DFT-PBEsol run on hexagonal GaP (remark: doubtful: it includes the strain energy of another functional's geometry) finished: energy relative to zinc blende = 7.84 meV atom⁻¹
DFT-PBE run on TcN [Pm-3m, #221] finished: formation energy per atom = -0.07 eV atom⁻¹
DFT-r2SCAN run on Ta2W2TiC5 [I4/mmm] finished: a = 3.115 Å, c lattice constant = 21.94 Å, density = 13.06 g/cm³, average nearest-neighbor distance = 2.153 Å
PBE+D3(BJ) run on GaAl2BN4 [P-6m2, #187], 3 GPa finished: calculated lowest direct bandgap = 2.056 eV
PBE+D3 run on AuCl, freestanding sheet, +0.5% in-plane biaxial strain finished: calculated band-gap energy = 2.18 eV
DFT-PBEsol run on w-BN, (10-10) plane strained biaxially by +1.6% (remark: without LO-TO splitting) finished: highest optical phonon frequency at Γ = 1096 1/cm [experiment: unstrained BN (hexagonal, P63/mmc): highest zone-centre phonon = 1370 cm⁻¹ (Lorentz oscillator parameters from literature infrared data)]
DFT-PBEsol run on D022 Mn3Ga, ε_[100] = +2%, uniaxial finished: net spin moment = 0.40 μB per atom [experiment: unstrained Mn3Ga (D022, I4/mmm): saturation moment per atom = 0.26 μB]
DFT-PBEsol run on Na2LiTlF6 [Fm-3m, #225] finished: density = 4.457 g/cm³, average nearest-neighbor distance = 2.168 Å, a = 8.210 Å, avg. NN distance at the Tl site (6 neighbors) = 2.143 Å
DFT-PBE run on AlTaO4 [C2/c] (remark: doubtful: it includes the strain energy of another functional's geometry) finished: formation energy per atom = -2.86 eV atom⁻¹
SevenNet-l3i5 (machine-learned potential) run on FeCoGa2 [P4/mmm, #123] finished: volume per atom = 12.1 Å³ per atom
DFT-PBE run on FeCo2NiB2 [Cm, #8], (001) plane strained biaxially by -1% (remark: doubtful) finished: net spin moment = 0.74 μB per atom
MACE-MPA-0 (machine-learned potential) run on FeAu2Ni4 [R-3m, #166] (remark: without LO-TO splitting) finished: highest optical phonon frequency at Γ = 262 1/cm
DFT-PBE run on LiScAs2O7 [C2, #5] finished: average electron effective mass = 0.58 m0
DFT-PBE run on ordered Si0.75Ge0.25O2 [Cm, #8] finished: calculated band-gap energy = 4.31 eV
DFT-PBEsol run on Hf4Co7Ge6 [Im-3m], +1.2% biaxial strain in the (110) plane finished: density = 10.98 g/cm³, average nearest-neighbor distance = 2.478 Å, shortest Co–neighbor distance in the first coordination shell = 2.381 Å, distance from Co to its farthest first-shell neighbor = 2.499 Å, lattice strain Δd/d_0 of the (110) planes = -0.719 %
vdW-DF-cx run on Na2Zn2CSe [P4mm], +1.2% uniaxial strain along [001] finished: average electron effective mass = 0.12 m0